Simulation summary

- ordered Zr<sub>1.25</sub>Ti<sub>0.75</sub>GeO<sub>6</sub> (C2, #5): r2SCAN meta-GGA magnetic moment per atom 0.00 μB per atom
- Ba2PdZrO6 (Fm-3m): r2SCAN, of the electrons alone, at long wavelengths refr. index 2.536, Δn 0.000
- K<sub>2</sub>CdF<sub>4</sub> (I4/mmm, #139): vdW-DF3-opt2 density ρ 3.47 g/cc, decomposition energy ΔE<sub>d</sub> (compound minus competing phases) 30 meV atom⁻¹
- S<sub>4</sub>Cl (Imm2, #44): r2SCAN+rVV10 formation energy from the elements -0.04 eV per atom
- AuAlGeSe4 (I-4): r2SCAN+rVV10 atomic volume 24.4 A^3/atom
- PtGaAl (F-43m), wavelength: 800, thickness: 10: PBE, from the optical spectrum Drude plasma frequency 8.00 eV
- HfSb<sub>2</sub> (I4/mcm, #140): DFT (PBEsol) electrical resistivity at 300 K 58.8 uOhm cm
- Cs<sub>3</sub>OCl (P6<sub>3</sub>/mmc, #194): r2SCAN+rVV10 atomic volume 34.6 A^3/atom; vs experiment: Cs3OCl (Pnma): volume = 34.30 Å³/atom (diffraction)
- ZrCl4 (P21/c): r2SCAN meta-GGA high-frequency relative permittivity 3.60
- Ti<sub>3</sub>O<sub>3</sub>N<sub>2</sub>F<sub>4</sub> (Amm2, #38): r2SCAN meta-GGA calculated electronic band gap 0.00 eV
- Pa4Co4InSn3 (P-43m): r2SCAN meta-GGA magnetic moment per atom 0.00 μB per atom
- Zr<sub>3</sub>S<sub>2</sub> (P-62m, #189): r2SCAN meta-GGA formation energy from the elements -1.24 eV per atom